- Ga3Si5P2 (Pmma): PBEsol, at 300 K with vibrations volume at 300 K with vibrations by PBEsol 20.52 Å³ per atom
- Ti2Ta (P6/mmm): PBEsol, at 300 K with vibrations volume at 300 K with vibrations by PBEsol 17.05 Å³ per atom
- MoHf₂B₂ (P4/mbm): PBEsol, at 300 K with vibrations volume at 300 K with vibrations by PBEsol 13.14 Å³ per atom
- zinc-blende ZnSe: PBEsol, at 300 K with vibrations volume at 300 K with vibrations by PBEsol 22.54 Å³ per atom [measured: volume 22.76 Å³/atom (diffraction)]